Computed values

According to PET-OMat-S (machine-learned potential), SrIn2H2 (space group P-3m1) has a formation energy of -0.3 eV per atom. At the MACE-MPA-0 (machine-learned potential) level, TaAlB₄ (space group P6/mmm, #191) shows a lowest optical phonon at the zone centre (negative if imaginary) of 156.4 cm⁻¹. In the lab, BaZrO3 (Pm-3m) shows a volume of 14.73 Å³/atom (diffraction). At the HSE06 level, BaZrO3 (space group P63/mmc) shows a volume of 15 Å³ per atom. Measurements on unstrained ZnTe (P63mc) find a volume of 27.59 Å³/atom (diffraction). At the Stillinger-Weber (force field) level, hexagonal ZnTe (space group P6₃mc, #186) (+2.4% biaxial strain in the (0001) plane) shows a volume of 29 Å³ per atom. At the MACE-MPA-0 (machine-learned potential) level, ZrTiSi (space group I4/mmm, #139) shows an elastic constant C44 of 84.32 GPa and a Poisson's ratio (Hill average) of 0.256. According to MACE-MPA-0 (machine-learned potential), PbAgO₂ (space group P4/mmm, #123) has a shear modulus (Hill average) of 32.20 GPa, a Young's modulus (Hill average) of 84.86 GPa, an elastic constant C11 of 194.7 GPa, an elastic constant C12 of 65.79 GPa, an elastic constant C13 of 28.68 GPa and an elastic constant C33 of 106.5 GPa. According to PBEsol, ZnTiGa₂ (space group P4/mmm, #123) has a density of states within about 0.2 eV of the Fermi level of 0.273 states/eV per atom and a mean Fermi velocity of 7.077 10⁵ m/s. According to HSE06, RbBH₄ (space group F4̄3m, #216) (on the lattice of CsBH4) has a mean distance to the nearest neighbour of 1.548 Å and a mean distance from the Rb site to its 12 nearest neighbours of 3.136 Å.